DFT results

Measurements on NaBiS2 (alloy, Fm-3m) find a band gap of 1.4 eV (nanostructure, optical absorption).
Q: What does r²SCAN give for NaBiS2 (R-3m)?
A: The calculated bandgap is 1.82 eV.

Task: estimate the HSE06 result for an ultrathin sheet of Bi2Sb4Se6Te3.
Answer: calculated bandgap 1.12 eV

Task: estimate the LDA result for the (11-20) surface of hexagonal Cr2SbTe (P-6m2) (8.0 Å film).
Answer: calculated bandgap 0.00 eV

Task: estimate the PBE result for a (100) slab of NiSi (about 10 Å thick, with Al for the outermost Si).
Answer: calculated bandgap 0.00 eV